Within DFT-r2SCAN, tetragonal Mg3BN3 in P4/mmm, #123 (+2.4% strain along the [110] axis, no transverse cell relaxation) is found to have an avg. NN distance r_NN of 1.750 Å, a shortest N–neighbor distance in the first coordination shell of 1.343 Å and a distance from N to its farthest first-shell neighbor of 2.228 Å.
Al2AgCu5 in P4/mmm was studied in EAM (force field), where its elastic stiffness coefficient c44 equals 48.49 GPa, its Voigt-Reuss-Hill Poisson ratio ν_VRH equals 0.384, its polycrystalline longitudinal sound velocity equals 4.540 km s⁻¹, its shear sound speed (polycrystalline) equals 1.968 km s⁻¹ and its elastic Debye temperature θ_D equals 274.3 K.
orthorhombic InTe in Immm, #71 was studied in DFT-HSE06, where its V/N equals 29.9 Å³ per atom. Experimentally, InTe (Fm-3m) has a volume of 29.22 Å³/atom (diffraction).
Within HSE12s, monoclinic BaMgB2O5 in C2, #5 ((100) biaxial strain, ε = -1%) (remark: without LO-TO splitting) is found to have a top zone-centre optical mode of 1432 cm⁻¹.
Within DFT-HSE06, tetragonal SrZn2GaSi in I4mm, #107 (+2.4% strain along the [100] axis, no transverse cell relaxation) is found to have a calculated bandgap of 0.00 eV.
Bi2Ti4O11 in C2/m (+2% biaxial strain in the (001) plane) was studied in DFT-PBEsol, where its calculated bandgap equals 2.11 eV. Experimentally, unstrained Bi2Ti4O11 (monoclinic, C2/c) has an optical gap of 3.24 eV (powder, UV-Vis diffuse reflectance).
Ag2ScAlO4 in P-6m2 (2 + 2 superlattice) was studied in DFT-r2SCAN, where its average lattice thermal conductivity at 300 K equals 18.43 W/m·K, its κ_ph(300 K) perpendicular to the c axis equals 17.66 W/m·K, its lattice thermal conductivity parallel to c (300 K) equals 19.96 W/m·K and its directionally averaged lattice thermal conductivity at 300 K without isotope scattering equals 18.55 W/m·K.
monoclinic Ca2MgS3 in Cc, #9 was studied in DFT-PBEsol, where its static ε_r equals 6.6.
triclinic CaBr2Cl2 in P-1, #2 was studied in DFT-PBEsol, where its average high-frequency dielectric constant equals 4.084 and its long-wavelength index of refraction (isotropic average) equals 2.021.
trigonal ordered Hg0.5Zn0.5Te in P3m1, #156 was studied in PET-OMAD-S (machine-learned potential), where its V/N equals 31.3 Å³ per atom.
δ-WN ([1-100], [11-20] shear strain component = +1.8%) was studied in r²SCAN+rVV10, where its density of states N(E) averaged over approximately E_F ± 0.2 eV equals 0.493 states/eV per atom, its average band velocity magnitude at E_F equals 7.379 10⁵ m/s, its energy relative to the unstrained structure equals 2.630 meV per atom and its shear stress τ equals 4.579 GPa.
Within DFT-PBEsol, tetragonal HfSnSi2O8 in I-4m2, #119 is found to have a bulk modulus K of 214 GPa.